Calculated properties

compound	symmetry	system	functional	remark	result	measured
VNb4Se8	P6_3/mmc, No. 194	under an applied pressure of 8 GPa	DFT-r2SCAN	-	lattice parameter a 6.810 Å; cell parameter along the c axis 12.31 Å; density ρ 7.080 g/cm³; average nearest-neighbor distance ⟨dNN⟩ 2.507 Å; minimum distance from Se to its nearest neighbors 2.464 Å; distance from selenium to the furthest atom in its first coordination sphere 2.587 Å	VNb4Se8 (Co1/4NbSe2 type, P63/mmc) at ambient pressure: c = 12.66 Å (powder)
ordered Ga0.5Al0.5As	Cm, No. 8	-	DFT (LDA)	-	formation energy from the elements -0.4 eV atom⁻¹	-
defect chalcopyrite cadmium thioaluminate	-	under an applied pressure of 2 GPa	DFT-PBEsol	-	static dielectric constant 8	-
ordered Ba0.5Sr0.5VO3	P-6m2, No. 187	-	DFT-PBEsol	-	formation energy from the elements -2.7 eV atom⁻¹	-
RuHf	Pm-3m, No. 221	lattice fixed to that of HfCo	DFT-r2SCAN	-	calculated band-gap energy 0.0 eV	-
NbBSi2	R3m	on the lattice of NbBGe2	WC	-	density of states N(E) averaged over approximately EF ± 0.2 eV 0.375 states/eV per atom; average Fermi velocity 5.641 10⁵ m/s	-
tantala	Pmmn, No. 59	(100) biaxial strain, ε = +1%	DFT-PBE	-	atomic volume 14 Å3/atom	unstrained Ta2O5 (Pmmm): volume = 12.73 Å³/atom (diffraction)
α-PbO2-type stannic oxide	-	(010) biaxial strain, ε = -1%	PET-MAD-S 1.6 (machine-learned potential)	-	atomic volume 12 Å3/atom	unstrained SnO2 (P42/mnm): volume = 11.92 Å³/atom (diffraction)
Ba2ZrTiO6	Fm-3m	-	DFT-PBE	-	lattice parameter a 8.242 Å; density ρ 6.048 g/cm³; average nearest-neighbor distance ⟨dNN⟩ 2.197 Å; minimum distance from Ti to its nearest neighbors 2.003 Å; distance from titanium to the furthest atom in its first coordination sphere 2.003 Å	-
PbMgO2	-	two-dimensional (2D) nanosheet	DFT-HSE06	doubtful	ionization potential 5.5 eV	-
TiSnBa2O6	P4/mmm, No. 123	(110) biaxial strain, ε = -0.5%	DFT-PBEsol	-	lattice parameter a 4.053 Å; cell parameter along the c axis 8.035 Å; density ρ 6.760 g/cm³; average nearest-neighbor distance ⟨dNN⟩ 2.155 Å; minimum distance from Ba to its nearest neighbors 2.809 Å; distance from barium to the furthest atom in its first coordination sphere 2.898 Å	-
PbZr2O3	P-6m2, No. 187	-	DFT-PBEsol	-	density ρ 8.441 g/cm³; average nearest-neighbor distance ⟨dNN⟩ 2.328 Å; lattice parameter a 3.137 Å; cell parameter along the c axis 10.10 Å; avg. NN distance at the Pb site (14 neighbors) 3.136 Å	-